Simulation summary

| formula | symmetry | system | method | result | measured |
|---|---|---|---|---|---|
| cubic Laves phase GdPt₂ | - | - | PBE | spin magnetic moment μS on the gadolinium atom 6.93 Bohr magnetons | - |
| delafossite silver indium oxide | R3̄m, No. 166 | - | HSEsol | calculated VBM–CBM gap 1.6 eV | band gap = 2.0 eV |
| beta-brass (CuZn) | Pm3̄m, No. 221 | - | HSEsol | bulk modulus 128 GPa | bulk modulus = 116 GPa |
| LuCo₃B₂ | P6/mmm, No. 191 | - | r²SCANh | net magnetization 0.2 μB/atom | - |
| cooperite (platinum(II) sulfide) | - | - | vdW-DF3-opt2 | formation enthalpy -0.4 eV atom⁻¹ | formation enthalpy = -81.6 kJ/mol (cooperite) |
| cubic pyrochlore silver antimonate | - | - | r²SCAN+rVV10, corrected for spin-orbit coupling | formation enthalpy -1.2 eV atom⁻¹ | - |
| potassium iodide | Fm3̄m, No. 225 | at the r2SCAN+rVV10 geometry | PBE0 | calculated VBM–CBM gap 5.7 eV | band gap = 6.2 eV (rocksalt) |
| γ′-trinickel aluminide | - | - | PBEsol | formation enthalpy -0.4 eV atom⁻¹ | formation enthalpy = -0.407 eV/atom (L1_2) |
| ZrSnS₃ | Pnma, No. 62 | - | r²SCAN0 | volume 25 Å³/atom | volume = 23.63 Å³/atom (295 K, diffraction) |
| Zr₅Ge₃ | P6₃/mcm, No. 193 | - | vdW-DF3-opt2 | volume 20 Å³/atom | - |
| calcium titanium silicate | C2/c, No. 15 | - | HSEsol | volume 11 Å³/atom | volume = 11.45 Å³/atom (diffraction) |
| spinel zinc cobaltite | - | - | vdW-DF3-opt2 | volume 9 Å³/atom | - |